First-principles data

formula & symmetry & system & theory & calculated bandgap [eV] & measured \\
\hline
W4S5Se3 & P3m1 & -3% biaxial strain in the (0001) plane & PBE0 & 1.7 & - \\
monoclinic Hf5N5O2 & C2/m & uniaxial strain ε = -0.5% along [010] & r²SCAN & 0.0 & - \\
InGaSe2 & - & two-dimensional crystal, uniaxially strained by +3.2% along a shortest lattice vector & HSE06@PBE & 2.2 & - \\
trigonal Sn2Mo2S7Se & P3m1 & uniaxial strain ε = +0.5% along [11-20] & PBE+D3(BJ) & 0.0 & - \\
tetragonal W3MoO12 & I4mm & - & HSE06@PBE & 2.0 & - \\
orthorhombic In6P5As & C222 & (001) biaxial strain, ε = +2% & PBE+D3(BJ) & 0.3 & - \\
tetragonal La2TiInO6 & P4/mmm & - & PBEsol & 0.0 & - \\
rhombohedral CdSnS2 & R3m & uniaxial strain ε = +1.5% along [1-100] & r2SCAN+rVV10 & 0.7 & - \\
CaMn2Sb2 & P-3m1 & at 2 GPa & r²SCAN & 0.3 & - \\
monoclinic TaSi5C6 & Pm & - & GFN1-xTB (tight binding) & 0.0 & - \\
demicheleite-(I) (bismuth thioiodide) & Pnma & -4.5% strain along the [100] axis, no transverse cell relaxation & r2SCAN+rVV10 & 2.0 & unstrained BiSI (Pnma): band gap 1.51 eV (powder, diffuse reflectance) \\
wurtzite lithium fluoride & P63mc & (11-20) biaxial strain, ε = +2% & GW (G₀W₀@PBE) & 11.9 & unstrained LiF (Fm-3m): band gap 13.6 eV (direct) \\
Bi2ScSbSe2Te4 & - & two-dimensional crystal, in-plane strain: +6%, biaxial & HSE06 & 1.2 & - \\
alpha-germanium(II) sulfide & - & (100) biaxial strain, ε = -1.2% & GLLB-SC & 1.5 & unstrained GeS (orthorhombic layered, Pnma): band gap 1.69 eV (80 K, optical absorption) \\
SnWS3Se & P3m1 & +2% biaxial strain in the (0001) plane & r2SCAN+D3(BJ) & 0.0 & - \\
monoclinic aluminum(III) oxide & C2/m & cell parameters taken from Ga2O3 & HSE06@PBE & 5.5 & unstrained Al2O3 (θ, C2/m): band gap 7.4 eV \\
rhombohedral CaAl2HfO6 & R32 & under an applied pressure of 2.5 GPa & PBE & 4.0 & - \\
tetragonal strontium dioxide & I4/mmm & - & GW (G₀W₀@PBE) & 5.1 & - \\
antifluorite disodium telluride & - & uniaxial strain ε = +1.6% along [111] & PBE & 2.0 & - \\
CdZnNb2S7 & C2 & - & HSE06@PBE & 1.6 & - \\
filled skutterudite LaFe4P12 & - & - & RPBE & 0.0 & band gap 0 eV (LaFe4P12 type, a metal, no gap) \\
orthorhombic tridymite (silicon(IV) oxide) & C2221 & - & HSE06@PBE & 7.4 & SiO2 (amorphous, fused silica): band gap 9.0 eV (298 K) \\
orthorhombic B3N2P & Imm2 & - & PBEsol0 & 2.3 & - \\
tetragonal Fe2CoNi & P4/mmm & (100) biaxial strain, ε = +1% & PBEsol & 0.0 & - \\